| compound | space group | measured | method | result |
|---|---|---|---|---|
| CeAu2Si2 | I4/mmm | ordered moment 1.29 μB (for Ce, 5 K, ordered moment of the A-type antiferromagnet) | GGA-PBE | highest magnetic moment on any atom 0.79 μB; μ_0M 0.00 T; unsigned degree of spin polarisation at E_F 0.0 %; energy gain of the FM state over the most stable alternative spin configuration -11 meV per magnetic atom |
| ScHfGe4 | Amm2 | - | r²SCAN | formation energy from the elements -0.5 eV/atom |